First-principles data

With PET-OMAD-S (machine-learned potential), we obtain for Mo2Nb3W (Imma, #74) a bulk modulus of 207 GPa. With r2SCAN, we obtain for the P_O defect (site 3 of 7) in Al2GeO9Ti2 (C2/m, #12) (on 1 of 18 sublattice sites) (remark: doubtful) a net spin moment of the cell of 0.500 μB and a largest spin moment on one atom of 0.245 μB. With PET-OMAD-S (machine-learned potential), we obtain for Ga2Al2B2AsP5 (C2) a bulk modulus of 99 GPa. With MACE-MPA-0 (machine-learned potential), we obtain for AsBiPSb (P1, #1) a shear modulus (Hill average) of 14.58 GPa, a Young's modulus (Hill average) of 38.48 GPa, a highest zone-centre vibration of the computed cell of 226.2 cm⁻¹, an energy of mixing from BiSbAs2 and BiSbP2 in the Pm structure of 3.482 meV/atom, a Poisson's ratio (Hill average) of 0.319 and a longitudinal speed of sound in a polycrystal of 2.864 km/s. Calculations on InMg2Ru (Cmcm, #63) with r2SCAN yield a lattice constant a of 4.605 Å, a lattice constant b of 8.011 Å, a lattice constant c of 8.370 Å, a density of 5.690 g/cm³, a mean distance to the nearest neighbour of 2.697 Å and a mean distance from In to its 3 nearest neighbours of 2.664 Å. Experiment gives BaBr2H2O7 (C2/c) a formation enthalpy of -1050 kJ/mol (compiled standard thermodynamic table). Calculations on BaBr2H2O7 (C2/c, #15) with MACE-MPA-0 (machine-learned potential) yield a formation energy of -1.00 eV/atom. Calculations on the (1 1 0) LaTe3Zr surface (C2/m, #12) (7.8 Å thick) with r2SCAN yield an ionization potential of 4.58 eV. With r2SCAN, we obtain for the (11-20) BGaNP surface (P3m1, #156) (9.5 Å thick) an electron affinity of 3.76 eV. With WC, we obtain for Bi2Ca4Sb (I-42d, #122) a density of states within about 0.4 eV of the Fermi level of 0.599 states/eV per atom. With r2SCAN, we obtain for the (0 1 0) Al2O5V surface (Cmcm, #63) (9.3 Å thick) a work function of 5.06 eV. Calculations on the Cl_S defect in Pb3SSe2 (C2/c, #15) (on 1 of 6 sublattice sites) with SevenNet-l3i5 (machine-learned potential) yield a substitution energy of -0.76 eV. With PBEsol, we obtain for the (001) surface of Ta5NbMo6 (Immm) (6.8 Å film) a work function of 4.75 eV. With PET-MAD-S 1.6 (machine-learned potential), we obtain for Al2As5In3 (C2/m, #12) a volume of 21.0 Å³/atom. Calculations on Hf substituting for Sr (16-fold site) in Sr3Ag11 (C2/m) (1 in 6) with r2SCAN (remark: doubtful: it includes the strain energy of another functional's geometry) yield a substitution energy of 2.32 eV. Calculations on a sheet of Te2As2S (R-3m) (1 layer) with HSE06+D3 yield a mean distance to the nearest neighbour of 2.735 Å, a height between the outermost atoms of 6.346 Å and a lattice constant a of 3.865 Å. With HSE06, we obtain for the (10-10) surface of NiAuIn2 (P-3m1) (7.2 Å film) a calculated band gap of 0.00 eV. Calculations on Ta substituting for V in 1T-VSe2 (P-3m1) (1 in 9) with sX-LDA yield a net spin moment of the cell of 11.9 μB and a largest spin moment on one atom of 2.120 μB. With BEEF-vdW, we obtain for a freestanding sheet of Pt2Se8SnV (C2/m, #12) (1L) a density of states within about 0.2 eV of the Fermi level of 0.451 states/eV per atom and a largest spin moment on one atom of 1.244 μB. With r2SCAN, we obtain for the neutral V_Nb defect (site 5 of 5) in FeNb14W (P4/mmm, #123) (32-atom cell, μ_i = μ_i(pure element)) a formation energy of 2.47 eV. With r²SCAN+SOC, we obtain for the neutral v_C defect (site 7 of 8) in C8HfTa3V4 (Pm, #6) (32-atom cell, μ_i = μ_i(pure element)) (remark: doubtful: it includes the strain energy of another functional's geometry) a formation energy of 0.35 eV. With r²SCAN+rVV10, we obtain for Cu substituting for Pd (site 3 of 4) in Pd20Te7 (R-3) (1 in 20) a density of states within about 0.4 eV of the Fermi level of 0.425 states/eV per atom. With LDA, we obtain for the neutral V_As defect (next to 3 Al and 1 Ga) in Al3As3GaP (P3m1, #156) (32-atom cell, μ_i = μ_i(pure element)) (remark: doubtful: it includes the strain energy of another functional's geometry) a formation energy of 3.89 eV. Calculations on the Zr_Al defect (13-fold site) in Al2Fe3Si3 (P-1, #2) (on 1 of 8 sublattice sites) with PBEsol yield a net spin moment of the cell of 0.939 μB and a largest spin moment on one atom of 0.181 μB. With HSE06, we obtain for the neutral V_Ga defect (next to 2 N) in Ga4NP2Sb (Pmm2, #25) (32-atom cell, μ_i = μ_i(pure element)) (remark: doubtful: it includes the strain energy of another functional's geometry) a formation energy of 0.40 eV.